First-principles data

With WC, we obtain for monoclinic ordered Y2In2Al0.5Ga0.5N5 (P2/m) (remark: doubtful: it includes the strain energy of another functional's geometry) a ΔEf of -0.77 eV per atom.
Calculations on CaC2-I (I4/mmm) with PBEsol+D3 (remark: doubtful: it includes the strain energy of another functional's geometry) yield a ΔEf of 0.08 eV per atom. Measurements on it find a formation enthalpy of -59.8 kJ/mol (C11, 298 K).
Calculations on trigonal PtNiSi (P3m1) with PET-OMat-S (machine-learned potential) yield a ΔEf of -0.53 eV per atom.
With DFT-r2SCAN, we obtain for monoclinic ordered BiI0.5Br0.5 (C2/m) (remark: doubtful: it includes the strain energy of another functional's geometry) a ΔEf of -0.54 eV per atom.
Calculations on cubic Cr3Ga (Pm-3n) with vdW-DF (remark: doubtful: it includes the strain energy of another functional's geometry) yield a ΔEf of 0.14 eV per atom. In experiments on it, the formation enthalpy is -47.2 kJ/mol (powder, 298 K, direct synthesis calorimetry).
Calculations on monoclinic ordered Hf0.5Zr0.5O2 (Pc) with MACE-MPA-0 (machine-learned potential) yield a ΔEf of -3.63 eV per atom.
Calculations on tetragonal silver indium ditelluride (I-42d) with DFT-PBE yield a ΔEf of -0.30 eV per atom. As measured, AgInTe2 (I-42d) has a formation enthalpy of -123 kJ/mol.
Calculations on a free-standing 2D crystal of monoclinic ordered Sn0.5Ge0.5Sb2Te4 (C2/m) (1L) with PET-OMAD-S (machine-learned potential) (remark: doubtful: it includes the strain energy of another functional's geometry) yield a ΔEf of -0.12 eV per atom.
Calculations on monoclinic ordered In0.2Al0.8P0.5Sb0.4As0.1 (Cm) with rSCAN (remark: doubtful: it includes the strain energy of another functional's geometry) yield a ΔEf of -0.44 eV per atom.
With MACE-MPA-0 (machine-learned potential), we obtain for ZnGeCl6 (C2) (remark: doubtful: it includes the strain energy of another functional's geometry) a ΔEf of -0.97 eV per atom.
With DFT-r2SCAN, we obtain for monoclinic HfTi2VO8 (P2) (remark: doubtful: it includes the strain energy of another functional's geometry) a ΔEf of -3.25 eV per atom.
Calculations on monoclinic YSc2InGa2N6 (Cm) with PET-OMat-S (machine-learned potential) yield a ΔEf of -0.85 eV per atom.
Calculations on rhombohedral Sr2F3Cl (R3m) with PET-MAD-S 1.6 (machine-learned potential) yield a ΔEf of -3.88 eV per atom.
With r2SCAN+D3(BJ), we obtain for a free-standing 2D crystal of rhombohedral bismuth(III) telluride (R-3m) (1L) (remark: doubtful: it includes the strain energy of another functional's geometry) a ΔEf of -0.20 eV per atom.
With BLYP, we obtain for trigonal TaNbCN (P3m1) (remark: doubtful: it includes the strain energy of another functional's geometry) a ΔEf of -0.82 eV per atom.
Calculations on a free-standing 2D crystal of rhombohedral GeBiSbTe4 (R3m) (1L) with r2SCAN+rVV10 yield a ΔEf of -0.11 eV per atom.